Computed values

MgHgSi2P4 (I-4); an optimally tuned hybrid with spin-orbit coupling; calculated bandgap: 2.27 eV
Sr3CuNb2O9 (C2/m); DFT-HSE06; calculated bandgap: 3.92 eV
zircon-type YAsO4 (I41/amd), start: r²SCAN; GW (G₀W₀@r²SCAN); calculated bandgap: 7.27 eV
K2CN2 (C2/m); DFT-HSE06; calculated bandgap: 4.46 eV
Ca2(O2)Cl2 (C2/m); evGW0; calculated bandgap: 7.04 eV
La10Si8O3 (P6/mmm); DFT-r2SCAN; calculated bandgap: 0.00 eV
LaHf2F11 (Ibam); r²SCAN+rVV10; calculated bandgap: 7.34 eV
NiOsF6 (R-3); DFT-HSE06; calculated bandgap: 2.24 eV
Al5As3S3 (Pmm2); evGW0; calculated bandgap: 2.97 eV
ordered GeSe0.25S0.75 (P-1); r²SCAN+D4; calculated bandgap: 1.28 eV
ordered Mg0.25Zn0.75O (Pm-3m); DFT-HSE06; calculated bandgap: 3.09 eV [measured: Mg0.25Zn0.75O (alloy, wurtzite, P63mc): band gap = 3.8 eV (film, 300 K, optical absorption)]
Al2O3 (Pna21); DD-RSH-CAM; calculated bandgap: 9.08 eV [measured: Al2O3 (alpha (corundum), R-3c): optical gap = 8.7 eV (optical absorption)]
SiSe2 (P21/c); HSE06+D3; calculated bandgap: 3.15 eV [measured: SiSe2 (phase not stated): band gap = 2.4 eV]
TlAgTe3 (C2/c); DFT-HSE06; calculated bandgap: 1.00 eV
SnMo2O8 (P2/c); DFT-HSE06; calculated bandgap: 4.02 eV
orthorhombic SrSnO3 (Pnma); r²SCAN+rVV10; calculated bandgap: 2.71 eV [measured: band gap = 3.93 eV]
AlTe (P6_3/mmc); DFT-HSE06; calculated bandgap: 1.94 eV
orthorhombic SrGe2; DD-RSH-CAM with spin-orbit coupling; calculated bandgap: 0.75 eV
CsSbO3 (R-3); r²SCAN+rVV10; calculated bandgap: 3.34 eV
Er2Te4O11 (C2/c); DFT-HSE06 (remark: 4f levels left out); calculated bandgap: 4.71 eV
CuSbS (Pnma); DFT-HSE06; calculated bandgap: 0.62 eV
Ca2ZrTiGe2O10 (P-1); DFT-HSE06; calculated bandgap: 4.93 eV
Rb2S3 (Cmc21); DFT-HSE06; calculated bandgap: 2.39 eV
Mg2Al2TeSe4 (P-3m1); rev-vdW-DF2; calculated bandgap: 0.00 eV
Ba4Nb2O9 (P6_3/m); DFT-HSE06; calculated bandgap: 5.16 eV
PrPdGeSi (Cmcm); DFT-r2SCAN (remark: 4f levels left out); calculated bandgap: 0.00 eV
ScMn4Ga4Al4 (I4/mmm); DFT-r2SCAN; calculated bandgap: 0.00 eV
Li2CeAs2 (P-3m1); DFT-r2SCAN; calculated bandgap: 0.77 eV
wurtzite-derived ZnTiN2; HSE06+D3; calculated bandgap: 3.60 eV
BaSm2PtO5 (P4/mbm); DFT-r2SCAN (remark: 4f levels left out); calculated bandgap: 2.95 eV
CsNaS (P4/nmm); DFT-HSE06; calculated bandgap: 3.61 eV
Ca3SbBO3 (P63/mmc); DD-r²SCANH with spin-orbit coupling; calculated bandgap: 3.38 eV